Compound & Symmetry & Case & Method & Remark & Result & measured \\
\hline
alpha-NiS & - & - & r²SCANh & - & atomic volume 14.4 A^3/atom & volume 13.60 Å³/atom (diffraction) \\
Th3P4-type La3S4 & - & - & AM05 & - & atomic volume 22.9 A^3/atom & volume 23.76 Å³/atom (diffraction) \\
Te-I & - & - & r²SCAN+rVV10 & - & atomisation energy per atom 2.51 eV atom⁻¹ & cohesive energy 197 kJ/mol (heat of atomisation) \\
SmScO3 & Pnma & - & PBE0 & of the electrons alone, at long wavelengths & RI 2.04; birefringence 0.0502 & SmScO3 (Pnma): refractive index 2.07 (film, ellipsometry at 400 nm) \\
ReO3-type ScF3 & - & - & HSE06+D3 & - & static dielectric constant ε0 7.0 & - \\
TlGaTe2 & I4/mcm & - & optB88-vdW & - & cell length a 8.548 Å; length of lattice vector c 6.939 Å & a = 8.429, c = 6.865 Å (diffraction) \\
Pd3P2S8 & P-3m1 & - & GGA-PBEsol & - & atomic volume 23.3 A^3/atom & volume 22.54 Å³/atom (diffraction) \\
NaSmP2S6 & P21/c & - & MS2 & - & formation energy from the elements -1.02 eV atom⁻¹ & - \\
K3NaSn3Se8 & P4/nbm & at the r2SCAN+rVV10 geometry & LC-ωPBE & - & computed band-gap energy 7.11 eV & K3NaSn3Se8 (tetragonal): band gap 2.2 eV \\
scheelite-type PbMoO4 & - & - & PBE+D3 & D3 may have made this false & atomic volume 15.1 A^3/atom & volume 14.90 Å³/atom (diffraction) \\
xenotime TmPO4 & - & - & BEEF-vdW & without LO-TO splitting & maximum zone-center phonon frequency (no LO-TO splitting) 1018 cm-1 & highest zone-centre phonon 1061 cm⁻¹ (295 K, micro-Raman) \\
wurtzite-stannite Cu2MgSiS4 & - & - & BLYP & - & cell length a 7.700 Å; b-axis lattice constant 6.606 Å; length of lattice vector c 6.321 Å & a = 7.563, b = 6.448, c = 6.179 Å (single crystal, single-crystal X-ray diffraction, on the paper's own axes) \\
GaN & - & - & OFR2 & without LO-TO splitting & maximum zone-center phonon frequency (no LO-TO splitting) 677 cm-1 & highest zone-centre phonon 692 cm⁻¹ (300 K, inelastic x-ray scattering) \\
Y3Fe5O12 & Ia-3d & at the r2SCAN+rVV10 geometry & HSE & on the structure from r²SCAN+rVV10, of the electrons alone, at long wavelengths & RI 2.15; birefringence 0.000 & refractive index 2.22 (single crystal, at 1153 nm) \\
beta-MgMoO4 & C2/m & - & LAK & - & formation energy from the elements -2.58 eV atom⁻¹ & formation enthalpy -329.9 kcal/mol (298 K) \\
cristobalite-like BPO4 & - & - & r²SCAN+D3 & - & cell length a 4.317 Å; length of lattice vector c 6.654 Å & a = 4.341, c = 6.653 Å (H0_7) \\
beta-K3AlF6 & I4/m & - & RPBE & - & formation energy from the elements -3.06 eV atom⁻¹ & K3AlF6 (I41/a): formation enthalpy -3358.1 kJ/mol, or -3.4804 eV/atom \\
cubic Cs2NaFeCl6 & - & - & DFT-LDA & the highest polar mode's & TO phonon frequency at Γ 261 cm-1 & - \\
rocksalt YN & - & - & revPBE & - & computed band-gap energy 0.27 eV & band gap 1.5 eV \\
K3Cr2P3S12 & P21/c & - & optB88-vdW & it relaxed far from the starting structure & atomic volume 25.7 A^3/atom & volume 26.15 Å³/atom (diffraction) \\
K4Nb2S11 & Pca21 & - & revTPSS & - & cell length a 13.358 Å; b-axis lattice constant 7.552 Å; length of lattice vector c 18.201 Å & a = 13.107, b = 7.471, c = 17.966 Å (293 K, diffraction, on the paper's own axes) \\
Cs2CuCl4 & Pnma & - & revPBE & - & computed band-gap energy 0.68 eV & - \\
PbCl2-type SnCl2 & - & at the r2SCAN+rVV10 geometry & HISS & - & computed minimum direct band gap 4.52 eV & band gap 3.9 eV (300 K, diffuse reflectance) \\
W10O29 & P2/m & - & HSEsol & - & W spin magnetic moment ms 0.00 μB & - \\
huntite-type GdFe3(BO3)4 & - & - & r²SCANh & - & computed minimum direct band gap 3.27 eV & - \\
Hg3Se2Br2 & C2/m & - & vdW-DF-cx & - & computed minimum direct band gap 1.30 eV & band gap 2.22 eV (direct) \\
langbeinite-type Tl2Cd2(SO4)3 & - & - & HSE & - & formation energy from the elements -1.41 eV atom⁻¹ & - \\
GdNi & Cmcm & - & DFT-LDA & - & cell length a 3.620 Å; b-axis lattice constant 9.982 Å; length of lattice vector c 4.130 Å & a = 3.778, b = 10.334, c = 4.238 Å (295 K, on the paper's own axes) \\
diaspore (AlO(OH)) & Pnma & - & revPBE+D3 & - & formation energy from the elements -2.26 eV atom⁻¹ & formation enthalpy -237.5 kcal/mol (diaspore, 298 K, derived from solubility free energy and entropy) \\
CeCoIn5 & P4/mmm & - & r²SCANh & - & cell length a 4.674 Å; length of lattice vector c 7.502 Å & a = 4.601, c = 7.54 Å (diffraction) \\
TaCl3 & C2/m & - & BEEF-vdW & - & atomic volume 25.2 A^3/atom & TaCl3 (Fd-3m): volume 41.17 Å³/atom (diffraction) \\
TbMnO3 & Pnma & - & GGA-PBEsol & - & optical permittivity ε_opt 10.1 & electronic permittivity 5.7 (single crystal, along b, ellipsometry at 23-42 K) \\